First-principles data

When Au2MnF6 (space group C2/m) is calculated with PET-OMat-S (machine-learned potential) (remark: without LO-TO splitting), the highest zone-center phonon frequency is 642 cm⁻¹.
We ran PBEsol on Al3 Co4 Si1 (space group P4/mmm) (remark: without LO-TO splitting) and found that its highest zone-center phonon frequency is 416 cm⁻¹.
We ran r2SCAN on MoP (space group P63/mmc) (-1% biaxial strain in the (0001) plane) (remark: without LO-TO splitting) and found that its highest zone-center phonon frequency is 465 cm⁻¹. Measurements on unstrained MoP (P-6m2) find a highest zone-centre phonon of 409 cm⁻¹ (single crystal, Raman at room temperature).
When Co6 Cr1 Y1 (space group P4/mmm) is calculated with PBEsol (remark: doubtful; without LO-TO splitting), the highest zone-center phonon frequency is 275 cm⁻¹.